First-principles data

| formula | symmetry | system | experiment | functional | remark | result |
|---|---|---|---|---|---|---|
| RbNaCrO3 | Cmcm, #63 | - | - | PBE+U | - | largest single-site spin moment (m_max) 2.130 μB |
| h-BN | P63/mmc | +1.2% biaxial strain in the (0001) plane | - | non-SCC DFTB+LJ (tight binding) | doubtful | hole conductivity effective mass (directional harmonic mean) 0.999 m0 |
| K4HgP2 | R-3m | - | volume 35.78 Å³/atom (diffraction) | DFT (PBE) | - | average volume per atom 36.7 Å^3/atom |
| Hf5CN4 | R-3m, #166 | - | - | PET-OMAD-S (machine-learned potential) | - | average volume per atom 11.5 Å^3/atom |
| Ga8TeSe7 | P3m1, #156 | uniaxially strained by +0.5% along [11-20] | - | PBE+D3(BJ) | - | lattice parameter a 3.815 Å; cell parameter along the c axis 31.95 Å; density 5.091 g/cm3; average nearest-neighbor distance 2.473 Å; shortest center-to-vertex distance in the Te coordination polyhedron 2.610 Å; maximum distance from Te to its first-shell neighbors 2.612 Å |
| NbRu2Co | P4/mmm, #123 | - | - | DFT (PBE) | - | lowest optical-branch frequency at the BZ center (negative for an imaginary mode) 133.7 cm⁻¹ |
| CuNbO3 | R-3c, #167 | - | CuNbO3 (C2/m): volume 13.54 Å³/atom (diffraction) | WC | - | average volume per atom 11.0 Å^3/atom |
| GaScN2 | Cm | - | - | DFT (PBE) | - | average volume per atom 13.2 Å^3/atom |